{"formula": "Y3Sc3C2", "sg": "C2", "xc": "DFT-HSE06", "longitudinal speed of sound in a polycrystal [km/s]": 5.498, "transverse speed of sound in a polycrystal [km/s]": 3.238, "elastic Debye temperature [K]": 378.2}
{"formula": "FePtNi4", "sg": "P2/m", "xc": "DFT-r2SCAN", "longitudinal speed of sound in a polycrystal [km/s]": 5.524, "transverse speed of sound in a polycrystal [km/s]": 2.952, "elastic Debye temperature [K]": 432.7}
{"formula": "NbCoPb", "sg": "F-43m", "xc": "DFT-HSE06", "longitudinal speed of sound in a polycrystal [km/s]": 4.832, "transverse speed of sound in a polycrystal [km/s]": 2.531, "elastic Debye temperature [K]": 322.7}
{"formula": "Be2Zn2TeS3", "sg": "Cm", "xc": "DFT-PBEsol", "longitudinal speed of sound in a polycrystal [km/s]": 5.599, "transverse speed of sound in a polycrystal [km/s]": 3.130, "elastic Debye temperature [K]": 392.1}
{"formula": "Li3Hg2In3Se6S2", "sg": "P1", "xc": "DFT-PBEsol", "longitudinal speed of sound in a polycrystal [km/s]": 3.276, "transverse speed of sound in a polycrystal [km/s]": 1.620, "elastic Debye temperature [K]": 183.7}
{"formula": "Ni4SnSiO8", "sg": "F-43m", "xc": "DFT-PBEsol", "longitudinal speed of sound in a polycrystal [km/s]": 6.707, "transverse speed of sound in a polycrystal [km/s]": 3.054, "elastic Debye temperature [K]": 473.9}
{"formula": "Al2Ga4NP3As2", "sg": "Pm", "xc": "PET-MAD-S 1.6 (machine-learned potential)", "longitudinal speed of sound in a polycrystal [km/s]": 5.882, "transverse speed of sound in a polycrystal [km/s]": 3.343, "elastic Debye temperature [K]": 412.1}
{"formula": "Mo3Zn2N", "sg": "P4132", "xc": "SevenNet-0+D3(BJ) (machine-learned potential)", "longitudinal speed of sound in a polycrystal [km/s]": 6.324, "transverse speed of sound in a polycrystal [km/s]": 2.725, "elastic Debye temperature [K]": 392.0}
{"formula": "V2IrTe6", "sg": "C2/m", "xc": "DFT-PBEsol", "longitudinal speed of sound in a polycrystal [km/s]": 3.973, "transverse speed of sound in a polycrystal [km/s]": 2.295, "elastic Debye temperature [K]": 264.8}
{"formula": "Ga3B5In4P8As4", "sg": "C2", "xc": "PET-OMat-S (machine-learned potential)", "longitudinal speed of sound in a polycrystal [km/s]": 5.698, "transverse speed of sound in a polycrystal [km/s]": 3.240, "elastic Debye temperature [K]": 402.2}
{"formula": "BaSrAl4S4Se4", "sg": "C222", "xc": "DFT-PBEsol", "longitudinal speed of sound in a polycrystal [km/s]": 4.183, "transverse speed of sound in a polycrystal [km/s]": 2.388, "elastic Debye temperature [K]": 268.1}
{"formula": "AlInGa6As2Sb6", "sg": "Cm", "xc": "PET-MAD-S 1.6 (machine-learned potential)", "longitudinal speed of sound in a polycrystal [km/s]": 4.124, "transverse speed of sound in a polycrystal [km/s]": 2.353, "elastic Debye temperature [K]": 255.8}
{"formula": "Si8Ge5CSn2", "sg": "Pm", "xc": "PET-OMat-S (machine-learned potential)", "longitudinal speed of sound in a polycrystal [km/s]": 5.418, "transverse speed of sound in a polycrystal [km/s]": 2.995, "elastic Debye temperature [K]": 357.1}
{"formula": "LaYCu4Si4", "sg": "Cmmm", "xc": "DFT-PBEsol", "longitudinal speed of sound in a polycrystal [km/s]": 6.057, "transverse speed of sound in a polycrystal [km/s]": 3.539, "elastic Debye temperature [K]": 464.4}
{"formula": "Fe6Ga2Al", "sg": "C2/m", "xc": "DFT-PBEsol", "longitudinal speed of sound in a polycrystal [km/s]": 5.446, "transverse speed of sound in a polycrystal [km/s]": 2.450, "elastic Debye temperature [K]": 359.6}
{"formula": "MnPtNi4", "sg": "P2/m", "xc": "DFT-PBEsol", "longitudinal speed of sound in a polycrystal [km/s]": 5.598, "transverse speed of sound in a polycrystal [km/s]": 3.037, "elastic Debye temperature [K]": 446.2}
{"formula": "cubic BaF2", "sg": "Fm-3m", "xc": "DFT-r2SCAN", "longitudinal speed of sound in a polycrystal [km/s]": 4.409, "transverse speed of sound in a polycrystal [km/s]": 2.287, "elastic Debye temperature [K]": 281.6, "expt.": "longitudinal speed of sound 4.35 km/s (fluorite, polycrystal), transverse speed of sound 2.284 km/s (fluorite, 298 K, Hill average, pulse superposition), Debye temperature 282 K (from elastic constants, ultrasonic elastic constants at low temperature)"}
{"formula": "Ga2In8AsP3Sb6", "sg": "Pm", "xc": "PET-MAD-S 1.6 (machine-learned potential)", "longitudinal speed of sound in a polycrystal [km/s]": 3.898, "transverse speed of sound in a polycrystal [km/s]": 2.108, "elastic Debye temperature [K]": 224.9}
{"formula": "Nb5VCr2", "sg": "C2", "xc": "DFT-r2SCAN", "longitudinal speed of sound in a polycrystal [km/s]": 5.508, "transverse speed of sound in a polycrystal [km/s]": 2.296, "elastic Debye temperature [K]": 307.9}
{"formula": "Sr4PdAu3Zn4", "sg": "Pm", "xc": "DFT-PBEsol", "longitudinal speed of sound in a polycrystal [km/s]": 3.277, "transverse speed of sound in a polycrystal [km/s]": 1.626, "elastic Debye temperature [K]": 192.4}
{"formula": "Hf2Zr5TiC4N4", "sg": "C2/m", "xc": "DFT-PBEsol", "longitudinal speed of sound in a polycrystal [km/s]": 7.680, "transverse speed of sound in a polycrystal [km/s]": 4.645, "elastic Debye temperature [K]": 670.2}
{"formula": "Mg2CdHgTe3Se", "sg": "P1", "xc": "DFT-PBEsol", "longitudinal speed of sound in a polycrystal [km/s]": 3.310, "transverse speed of sound in a polycrystal [km/s]": 1.572, "elastic Debye temperature [K]": 165.7}
{"formula": "K4Si2As3P", "sg": "Cm", "xc": "DFT-PBEsol", "longitudinal speed of sound in a polycrystal [km/s]": 3.794, "transverse speed of sound in a polycrystal [km/s]": 2.055, "elastic Debye temperature [K]": 224.0}
{"formula": "La2Pd2ZnSn", "sg": "Pmc21", "xc": "DFT-PBEsol", "longitudinal speed of sound in a polycrystal [km/s]": 3.658, "transverse speed of sound in a polycrystal [km/s]": 1.581, "elastic Debye temperature [K]": 189.3}